Computed values

r²SCAN gives GdIrPt (Imma) a volume of 18.4 Å³/atom. r²SCAN gives RbAl<sub>2</sub>F<sub>7</sub> (P2/c) a formation energy of -3.74 eV/atom. r2SCAN+U predicts that CaLaV2O6 (P-1) has a largest atomic moment of 1.37 μB, a magnetisation of 0.00 T and a lead of parallel spins over the best other order of -5.1 meV per magnetic atom. r²SCAN predicts that LaSc3O6 (P63/m) has a volume of 13.6 Å³/atom. r²SCAN predicts that Gd2Ru6BC (Fm-3m) has a volume of 14.5 Å³/atom. a learned potential, on a structure that the potential relaxed and DFT didn't gives K<sub>2</sub>LiWO<sub>3</sub>F<sub>3</sub> (R3m) a volume by a learned potential, on a structure that it relaxed and DFT didn't of 13.15 Å³ per atom, a formation energy by a learned potential, on a structure that it relaxed and DFT didn't of -2.758 eV per atom and an energy above rivals by a learned potential, on a structure that it relaxed and DFT didn't of -7 meV per atom. r2SCAN+rVV10 gives KZnAs (P-6m2) a shear modulus of 26 GPa and a Young's modulus of 64 GPa. r2SCAN+rVV10 predicts that Li<sub>4</sub>Ba<sub>5</sub>Cd<sub>2</sub>S<sub>9</sub> (R3m) has a magnetic moment of 0.00 μB/atom. r²SCAN predicts that Ca<sub>2</sub>PbIrO<sub>6</sub> (P2<sub>1</sub>/c) has a formation energy of -1.89 eV/atom. PBE gives Cs<sub>2</sub>BaEuCl<sub>6</sub> (R3) a density of 3.27 g/cm³, an energy above competing phases of 17 meV/atom and a cohesive energy of 3.70 eV/atom. r2SCAN+rVV10 predicts that BiAu3I6 (C2/m) has a formation energy of -0.11 eV/atom. r2SCAN+U gives FeMoO4 (Cmmm) a largest atomic moment of 3.98 μB, a magnetisation of 0.00 T and a lead of parallel spins over the best other order of -80 meV per magnetic atom. r²SCAN predicts that V<sub>3</sub>BC (Cmcm) has a magnetic moment of 0.03 μB/atom. In the lab, CdGa2S4 (I-4) shows a band gap of 3.44 eV. HSEsol gives defect chalcopyrite cadmium thiogallate (I-4) a theoretical band gap of 3.30 eV. r2SCANh gives LiCuBeS<sub>2</sub> (C2/m) a theoretical band gap of 2.66 eV. r²SCAN gives SrHgO<sub>2</sub> (Pnnm) a formation energy of -1.78 eV/atom. r²SCAN predicts that BaCa(CO3)F2 (P63/mmc) has a magnetic moment of 0.00 μB/atom. r2SCANh gives LiZnAl3P4 (P-42m) a magnetic moment of 0.00 μB/atom. PBEsol+DMFT at 600 K, paramagnetic predicts that Li<sub>2</sub>CoO<sub>3</sub> (C2/m) (double counting: following, kelvin: 600) has a paramagnet's gap by DMFT of 0.0 eV, a paramagnet's largest lasting local moment along one axis by DMFT of 1.0 μB and a largest instantaneous local moment along one axis by DMFT of 1.55 μB. HSE06 predicts that Ra3SnO4(O2) (Pmmm) has a theoretical band gap of 2.43 eV. r²SCAN predicts that TlCrBr<sub>3</sub> (C2/c) has a magnetic moment of 0.00 μB/atom. r2SCAN+U predicts that LuFe<sub>4</sub>Hf<sub>3</sub>O<sub>12</sub> (Cmcm) has a magnetic moment of 0.00 μB/atom. r²SCAN predicts that CaPt<sub>2</sub>B (P6<sub>2</sub>22) has a shear modulus of 44 GPa and a Young's modulus of 119 GPa. In the lab, ZnTe (F-43m) shows a density of 5.72 g/cm³. In the lab, ZnTe (sphalerite, F-43m) shows a band gap of 2.25 eV (at Γ). HSEsol predicts that ZnTe (P42/mnm) has a theoretical least direct gap of 2.33 eV, a density of 5.44 g/cm³ and an energy above competing phases of 59 meV/atom. r2SCAN with spin-orbit coupling predicts that K3Au3Bi2 (R-3m) has an inversion energy by r2SCAN (negative if inverted) of 0.55 eV. r2SCAN+rVV10 predicts that AcSnN (P21/c) has a formation energy of -0.91 eV/atom. r2SCAN+U gives CsNiVF<sub>6</sub> (Imma) a magnetic moment of 0.00 μB/atom. r²SCAN gives perovskite MnVO<sub>3</sub> (Pnma) a formation energy of -2.36 eV/atom. PBE gives K<sub>2</sub>NpO<sub>4</sub> (I4/mmm) a density of 5.01 g/cm³, an energy above competing phases of -74 meV/atom and a cohesive energy of 5.25 eV/atom. r²SCAN predicts that K<sub>2</sub>Sr<sub>2</sub>W<sub>3</sub>O<sub>12</sub> (C222) has a volume of 19.6 Å³/atom. HSE06 predicts that K3Ac2Te4I (R-3m) has a theoretical band gap of 2.64 eV. r²SCAN gives MgCoNi (Amm2) a magnetic moment of 0.66 μB/atom.